Computed values

| compound | symmetry | case | functional | remark | result | expt. |
|---|---|---|---|---|---|---|
| intermetallic Ag2Zn8Ga(001) surface | C2/m | 6.3 Å film | DFT-HSE06 | doubtful: the k-mesh, or the interpolation on it, may be too coarse | work function 4.27 eV | - |
| intermetallic YScGa | P4/nmm | - | DFT (LDA) | - | D(E) averaged from about 0.4 eV below to about 0.4 eV above E_F 1.312 states/eV per atom | - |
| Ca3LaNi8 | R3m | neutral Ni vacancy (site 1 of 4), 36-atom cell | DFT-r2SCAN | - | average outward breathing displacement of the defect's nearest neighbours 0.065 Å; largest displacement of a host atom 0.115 Å | - |
| intermetallic V5Cr | Cmmm | neutral vanadium-site vacancy (v_V) (site 1 of 3), 24-atom cell, Cr-rich | mBEEF | doubtful: it includes the strain energy of another functional's geometry | formation energy E_f 3.65 eV | - |
| MgY3Ir3Zn2 | Amm2 | (010) surface, 6.1 Å film | DFT-r2SCAN | - | surface energy per unit area 1.53 J m-2 | - |
| Ba4SbTe2Br(100) surface | I4/mmm | 13.8 Å film | rev-vdW-DF2 | doubtful: it includes the strain energy of another functional's geometry | surface energy per unit area 0.37 J m-2 | - |
| V2Mn3Al | P4/mmm | - | MACE-MPA-0 (machine-learned potential) | - | lowest Γ-point phonon frequency excluding acoustic modes (imaginary reported as negative) 126.4 cm-1 | - |
| BaLaMn2S5 (barium lanthanum manganese sulfide) | P4/mmm | neutral lanthanum-site vacancy (VLa), 36-atom cell | DFT-r2SCAN | not the ground state | D(E) averaged from about 0.4 eV below to about 0.4 eV above E_F 0.271 states/eV per atom; spin polarisation in the vicinity of the Fermi level 72.88 %; net μ_spin per cell 33.11 μ_B; maximum site-projected spin moment 3.913 μ_B | - |
| Fr2NiCl6 (francium nickel chloride) | Fm-3m | neutral chlorine-site vacancy (VCl), 36-atom cell | rMS-RPBEl | - | net μ_spin per cell 1.001 μ_B; maximum site-projected spin moment 0.790 μ_B | - |
| intermetallic RuCoCuAl(110) surface | F-43m | 4.1 Å film | DFT-PBEsol | - | work function 4.62 eV | - |
| intermetallic PdAuBi4(010) surface | P2_1/c | 10.2 Å film | r2SCAN+SOC | doubtful: it includes the strain energy of another functional's geometry | surface energy per unit area 0.36 J m-2 | - |
| intermetallic Ir8In(110) surface | I4/mmm | 11.6 Å film | TASK | - | calculated VBM–CBM gap 0.00 eV | - |
| GeSiO4 | Pmmm | neutral Si vacancy (site 2 of 2), 48-atom cell, from the pure elements | DFT-PBEsol | - | formation energy E_f 14.38 eV | - |
| AuSnSb (gold tin antimonide) | Pbca | - | DFT-PBEsol | - | calculated VBM–CBM gap 0.00 eV | - |
| 2H-WSe2 | - | - | DFT (LDA) | - | calculated largest E_g near the Fermi energy 0.932 eV; calculated E_LUMO − E_HOMO 0.932 eV | band gap 1.2 eV (layer-type) |
| PdTl2Cl6 (palladium thallium chloride) | Fm-3m | - | optB88-vdW | doubtful | m_h* (harmonic average over directions) 1.964 m0 | - |
| Hf2ZrTiSe8 (hafnium zirconium titanium selenide) | P2 | atomically thin sheet, 2 layers | DFT (LDA) | - | ionization energy 5.74 eV | - |
| LaAlB2O6 | R-3 | calcium at the lanthanum position (CaLa), 1 in 4 | DFT-r2SCAN | - | lattice parameter along the a axis 4.787 Å; lattice constant c 15.79 Å; mean distance between the dopant and its 6 nearest neighbours 2.432 Å; ΔV_atom/V_atom -0.962 % | - |
| intermetallic FeAu4 | - | (101)-oriented slab, about 8 Å thick ({551} on the underlying cubic axes), with Hg for the outermost Au | DFT-HSE06 | - | D(E) averaged from about 0.2 eV below to about 0.2 eV above E_F 0.273 states/eV per atom; spin polarisation in the vicinity of the Fermi level -18.10 %; maximum site-projected spin moment 3.394 μ_B | - |
| intermetallic Fe3CoSn4 | Im-3m | - | PBEsol+DMFT | not the ground state | calculated VBM–CBM gap 0.00 eV | - |
| YGaAl2N4 | Pm | neutral N vacancy (next to 3 Al), 32-atom cell | DD-r2SCANH | doubtful | calculated largest E_g near the Fermi energy 1.719 eV | - |
| BaZrAs2O8 | C2/m | Ge substituting for As, 1 in 8 | MACE-MPA-0+D3(BJ) (machine-learned potential) | - | substitutional energy -0.13 eV | - |
| Ca6AuSb2 (calcium gold antimonide) | P-62m | - | DFT-HSE06 | doubtful: the k-mesh, or the interpolation on it, may be too coarse | D(E) averaged from about 0.2 eV below to about 0.2 eV above E_F 0.165 states/eV per atom | - |
| MgBeSi2As2P2 | C2 | - | optB86b-vdW | doubtful: it includes the strain energy of another functional's geometry | formation energy -0.29 eV atom⁻¹ | - |
| Ta2Mo2Si2BC5 | Cm | close pair | HSE12s | - | D(E) averaged from about 0.4 eV below to about 0.4 eV above E_F 0.369 states/eV per atom | - |
| TlAu3O6 | C2/m | - | rVV10 | - | calculated largest E_g near the Fermi energy 0.816 eV; calculated E_LUMO − E_HOMO 0.816 eV | - |
| CrGaSe3 | Cmc21 | sheet, 2 layers | rVV10 | - | cleaving energy 0.39 J m-2 | - |
| intermetallic TiCoNiCu | F-43m | rhodium at the nickel position (RhNi), 1 in 8 | DFT-r2SCAN | - | lattice parameter along the a axis 5.737 Å; mean distance between the dopant and its 8 nearest neighbours 2.525 Å; ΔV_atom/V_atom 1.024 % | - |
| intermetallic CaAuAl2 | Cmcm | zinc at the aluminum position (ZnAl), 1 in 16 | DFT-r2SCAN | - | lattice parameter along the a axis 4.345 Å; lattice constant b 10.41 Å; lattice constant c 7.096 Å; mean distance between the dopant and its 12 nearest neighbours 3.051 Å; ΔV_atom/V_atom -0.109 % | - |
| GaB2P3 | Cm | Sn substituting for P (site 2 of 6), 1 in 12 | DFT-HSE06 | - | calculated largest E_g near the Fermi energy 0.351 eV; calculated E_LUMO − E_HOMO 0.000 eV | - |
| LaVO4 | P21/c | - | DFT-HSE06 | - | lattice parameter along the a axis 6.710 Å; lattice constant b 7.282 Å; lattice constant c 8.393 Å; cell angle beta (conventional cell) 125.6 deg | b = 7.276, c = 6.717 Å (monoclinic monazite, 300 K, P21/n setting, powder XRD, on the paper's own axes) |
| Ca3GeN3 | R-3 | neutral calcium-site vacancy (VCa), 28-atom cell | LC-ωPBE | - | calculated largest E_g near the Fermi energy 5.406 eV; calculated E_LUMO − E_HOMO 5.406 eV | - |